Calculated properties

Q: What does GGA-PBEsol give for AuAlO2 (R-3m) (started as R-3m)?
A: The cell volume per atom is 11.1 Å^3/atom.

Q: What does r²SCAN give for B2 MnPd (Pm-3m) (remark: not the ground state; without LO-TO splitting)?
A: The maximum zone-center phonon frequency (no LO-TO splitting) is 204 1/cm.

Q: What does MACE-MPA-0 (machine-learned potential) give for YLuSbBi (No. 160)?
A: The elastic stiffness constant C<sub>44</sub> is 45.02 GPa, the ν<sub>H</sub> is 0.261, the longitudinal sound velocity v<sub>l</sub> (polycrystalline) is 3.474 km/s, the transverse acoustic velocity v<sub>T</sub> in polycrystalline form is 1.976 km/s and the Debye temperature derived from elastic moduli is 210.4 K.

Q: What does GGA-PBEsol give for Li<sub>2</sub>TaNbO<sub>6</sub> (No. 148) (remark: without LO-TO splitting)?
A: The maximum zone-center phonon frequency (no LO-TO splitting) is 890 1/cm.

Task: estimate the revPBE+D3(BJ) result for Cs4ZnPAs (R3m).
Answer: calculated bandgap energy 0.92 eV

Q: What does GGA-PBEsol give for Na<sub>3</sub>Cl<sub>2</sub>Br (No. 139)?
A: The static dielectric constant is 6.4.

Task: estimate the GGA-PBE result for Zn4AlVO8 (P2/m) (+1.6% uniaxial strain along [001]).
Answer: calculated bandgap energy 0.64 eV

Task: estimate the GGA-PBEsol result for ordered Ta<sub>0.5</sub>Nb<sub>0.5</sub>P (No. 7) ((001) biaxial strain, ε = +1%).
Answer: maximum first-shell Ta–neighbour separation r<sub>max</sub> 2.536 Å and out-of-plane strain ε<sub>⊥</sub> for the (001) orientation -0.996 %

Task: estimate the r²SCAN result for Ta2NbPS10 (Pmm2) (remark: doubtful: it includes the strain energy of another functional's geometry).
Answer: heat of formation -0.46 eV per atom

Task: estimate the GGA-PBEsol result for neighborite (sodium magnesium fluoride) ((001) biaxial strain, ε = +2.25%).
Answer: E(ε) − E(0) 4.894 meV/atom and average in-plane normal stress (+ tensile, − compressive) 2.986 GPa

Task: estimate the GGA-PBEsol result for FeS (iron(II) sulfide) (No. 129) (under 2 GPa pressure) (remark: doubtful).
Answer: calculated bandgap energy 0.00 eV
Experiment gives FeS (P-62c) a band gap of 0.1 eV (p-type).

Task: estimate the revPBE+SOC result for cubic cesium lead bromide (No. 221).
Answer: calculated direct band gap 0.918 eV

Task: estimate the GGA-PBE result for SnCSi<sub>2</sub>O<sub>8</sub> (No. 5) ((010) biaxial strain, ε = +3%).
Answer: CBM effective mass 0.72 m₀

Q: What does PBE+D3(BJ) give for TaSTe (No. 160)?
A: The DOS within ~0.2 eV of E<sub>F</sub> is 0.970 states/eV per atom and the mean Fermi speed is 2.185 10⁵ m/s.

Task: estimate the SevenNet-l3i5 (machine-learned potential) result for Sr2SeSO6 (Pm).
Answer: min. optical phonon freq. at Γ (imag. as negative) 45.79 1/cm

Task: estimate the r²SCAN result for KCdSb (P4/nmm) (-0.75% uniaxial strain along [110]).
Answer: E(ε) − E(0) 0.207 meV/atom and longitudinal stress in uniaxial tension (+) or compression (−) -0.291 GPa

Q: What does GGA-PBEsol give for PbGe (No. 216)?
A: The D<sub>calc</sub> is 7.397 g cm⁻³, the avg. NN distance r<sub>NN</sub> is 2.732 Å, the lattice parameter a is 6.310 Å and the mean distance between the lead site and the 4 closest atoms is 2.732 Å.

Q: What does PBE+D3(BJ) give for CuGaBr<sub>4</sub> (No. 10) (fixed CuGaCl<sub>4</sub> cell) (remark: doubtful: the gap is so narrow that the bands may be crossed or inverted)?
A: The calculated bandgap energy is 0.09 eV.

Q: What does GGA-PBEsol give for YSc<sub>2</sub>InN<sub>4</sub> (No. 119) (-1% strain applied along the [001] axis)?
A: The E(ε) − E(0) is 1.202 meV/atom and the longitudinal stress in uniaxial tension (+) or compression (−) is -3.034 GPa.

Q: What does GGA-PBEsol give for ordered NiSi<sub>0.125</sub>Ge<sub>0.875</sub> (No. 6) ((001) biaxial strain, ε = +2.4%)?
A: The cell volume per atom is 13.2 Å^3/atom.

Task: estimate the PBE+D3(BJ) result for Ga2TeSe (P-6m2) (at 1 GPa).
Answer: cell volume per atom 26.3 Å^3/atom

Q: What does SCAN give for Ti<sub>2</sub>Nb<sub>2</sub>VN<sub>5</sub> (No. 107) ((100) biaxial strain, ε = -1%)?
A: The DOS within ~0.2 eV of E<sub>F</sub> is 0.485 states/eV per atom.

Q: What does MACE-MPA-0 (machine-learned potential) give for ordered Zr<sub>0.5</sub>Ti<sub>0.5</sub>Cu (No. 99) ((001) biaxial strain, ε = -0.5%)?
A: The cell volume per atom is 16.1 Å^3/atom.

Task: estimate the TPSS result for NaCl-type tin selenide.
Answer: cell volume per atom 27.5 Å^3/atom
Experimentally, SnSe (Fm-3m) has a volume of 27.27 Å³/atom (diffraction).

Q: What does r²SCAN+rVV10 give for Rb<sub>4</sub>Pd<sub>3</sub>Ni<sub>3</sub>S<sub>8</sub> (No. 5) ((001) plane strained biaxially by +2%, remaining dimensions unchanged)?
A: The E(ε) − E(0) is 3.769 meV/atom and the average in-plane normal stress (+ tensile, − compressive) is 1.242 GPa.

Task: estimate the GLLB-SC result for orthorhombic MgGeN2 (Pna21) (+1% uniaxial strain along [010]).
Answer: reciprocal of the direction-averaged inverse hole effective mass 0.645 m₀

Task: estimate the PBEsol+SOC result for HfTe<sub>2</sub> (hafnium ditelluride) (No. 164).
Answer: calculated bandgap energy 0.00 eV

Q: What does PBE+D3(BJ) give for TaSnSe<sub>4</sub> (No. 187)?
A: The heat of formation is -0.42 eV per atom.

Task: estimate the SevenNet-l3i5 (machine-learned potential) result for TiTaNbSi<sub>3</sub> (No. 107).
Answer: min. optical phonon freq. at Γ (imag. as negative) 46.30 1/cm

Q: What does r²SCAN give for Pb<sub>2</sub>ZrTiO<sub>6</sub> (PZT 50/50) (No. 25) ((010) plane strained biaxially by +1.5%, remaining dimensions unchanged)?
A: The calculated direct band gap is 2.736 eV.

Q: What does GGA-PBE give for HfZrSi2O8 (I-4)?
A: The D<sub>calc</sub> is 6.297 g cm⁻³, the avg. NN distance r<sub>NN</sub> is 1.746 Å, the lattice parameter a is 4.759 Å, the c is 10.57 Å and the mean distance between the silicon site and the 4 closest atoms is 1.667 Å.

Q: What does revTPSS give for ordered HgSe<sub>0.5</sub>Te<sub>0.5</sub> (No. 156)?
A: The heat of formation is -0.11 eV per atom.